[PET-OMat-S (machine-learned potential)] Cr4Mo3 (C2/m): average volume per atom = 13.5 Å³ per atom
[DFT (PBEsol)] BaMgCu (P4/nmm), (001) biaxial strain, ε = -2%: average volume per atom = 28.1 Å³ per atom
[PET-OMat-S (machine-learned potential)] WMo10 (C2/m) (remark: without LO-TO splitting): highest phonon wavenumber at q = 0 (without LO–TO splitting) = 252 1/cm
[hybrid DFT (HSE06)] Au2BiScSe4 (Amm2): theoretical E_g^dir = 0.885 eV, median photon energy of the optical transitions = 3.409 eV
[hybrid DFT (HSE06)] MoAu5 (P2/m), (001) biaxial strain, ε = -1.6%: D(E) averaged from about 0.4 eV below to about 0.4 eV above E_F = 0.336 states/eV per atom, largest local magnetic moment (spin contribution) = 2.749 Bohr magnetons
[rVV10] C7H5P (Pc), uniaxially strained by +0.5% along [010] (remark: doubtful): reciprocal of the direction-averaged inverse hole effective mass = 2.447 m0
[hybrid DFT (HSE06)] 2H-tungsten ditelluride (P63/mmc), at 2 GPa: theoretical E_g = 1.09 eV; vs lab value: WTe2 (1T', 6-layer polytype): band gap = 0.06 eV (quantum spin Hall monolayer on bilayer graphene/6H-SiC, scanning tunneling spectroscopy)
[DFT-LDA] CuCo2Al3 (I4/mmm): D(E) averaged from about 0.4 eV below to about 0.4 eV above E_F = 0.489 states/eV per atom
[GAM] Ru4Au5 (I4/mmm): average volume per atom = 16.4 Å³ per atom
[LAK] W6NiGa (Pm-3), (110) biaxial strain, ε_∥ = +3.6%, ε_⊥ = 0: D(E) averaged from about 0.2 eV below to about 0.2 eV above E_F = 0.586 states/eV per atom
[HSE06+D3(BJ)] cubic cesium tin trichloride: theoretical E_g = 1.37 eV; vs lab value: band gap = 2.83 eV (cubic perovskite, powder, 300 K, UV-visible diffuse reflectance)
[LAK] GaBr2 (gallium dibromide) (C2/m), at 6 GPa: strong-absorption onset (α = 10 μm⁻¹) = 3.841 eV, R(589 nm) = 14.83 %, n(589 nm) = 2.252, extinction coefficient at 589 nm = 0.000, n(193 nm) = 2.251, extinction coefficient at 193 nm = 1.050